Q: What does r2SCAN+rVV10 give for CdGaAlTe₄ (I4̄, #82)?
A: The density is 5.33 g/cm³, the formation energy with respect to competing phases is 0 meV atom⁻¹ and the atomization energy per atom is 3.09 eV atom⁻¹.

Task: estimate the GGA-PBEsol result for LiBO₂ (Cmc2₁, #36).
Answer: volume per atom 9.6 Å^3/atom
Measurements on LiBO2 (P21/c) find a volume of 9.26 Å³/atom (diffraction).

Q: What does r2SCAN+rVV10 with independent particles and HSE06's gap, at 589 nm give for Sc(SO4)Br (C2/c) (gap: HSE06, wavelength: 589, thickness: 500)?
A: The n at 589 nm (for ħω < direct E_g) is 1.82 and the double refraction at 589 nm (if that is longer than the direct-gap wavelength) is 0.186.

Q: What does r2SCAN+rVV10 give for CrP₂O₇ (C2, #5)?
A: The density is 3.50 g/cm³, the formation energy with respect to competing phases is 18 meV atom⁻¹, the atomization energy per atom is 5.36 eV atom⁻¹ and the Fermi-level density of states is 0.17 per eV per atom.

Q: What does r2SCAN meta-GGA give for AuInPb (R3̄m, #166)?
A: The ΔH_f is -0.16 eV atom⁻¹.

Q: What does r2SCAN+rVV10 give for CuAu-ordered CuGaS₂ (P4̄m2, #115)?
A: The density is 4.47 g/cm³, the formation energy with respect to competing phases is 10 meV atom⁻¹ and the atomization energy per atom is 4.03 eV atom⁻¹.
Experiment gives CuGaS2 (chalcopyrite, I-42d) a density of 4.29 g/cm³.

Q: What does r2SCAN meta-GGA give for Co₅F₁₄ (C2, #5)?
A: The largest site-resolved magnetic moment is 3.01 μ_B, the volume magnetization μ_0M is 0.13 T and the energy advantage of parallel spin alignment over the best alternative arrangement is -103 meV per magnetic atom.

Task: estimate the r2SCAN meta-GGA result for Cu₂CoO₃ (Cmc2₁, #36).
Answer: density 5.79 g/cm³, atomization energy per atom 4.28 eV atom⁻¹ and Fermi-level density of states 0.534 per eV per atom